Q: What does PBEsol on HSE06 bands + spin-orbit coupling give for half-Heusler ScPdSb (+1% biaxial strain parallel to (001))?
A: The electron mobility averaged over all directions at 300 K is 109.7 cm2/V·s, the electron mobility at 300 K averaged over directions in the strained plane is 143.3 cm2/V·s, the electron drift mobility at 300 K, perpendicular to the strain plane is 42.51 cm2/V·s, the orientation-averaged mobility of holes at 300 K is 702.9 cm2/V·s, the average hole mobility in the strained plane at 300 K is 727.0 cm2/V·s and the hole mobility μ$_{h}$ normal to the plane of strain at 300 K is 654.8 cm2/V·s.

Task: estimate the PBEsol result for RuPdSi2 (space group Pmc21).
Answer: bulk modulus 205 GPa

Task: estimate the BEEF-vdW result for beta-cristobalite SiO2 (space group I-42d).
Answer: mean atomic volume 15.1 Å³/atom
Measurements on SiO2 (P3221) find a volume of 12.58 Å³/atom (298 K, diffraction).

Q: What does SCAN give for Mg5Co (space group P4/mmm)?
A: The mean atomic volume is 19.0 Å³/atom.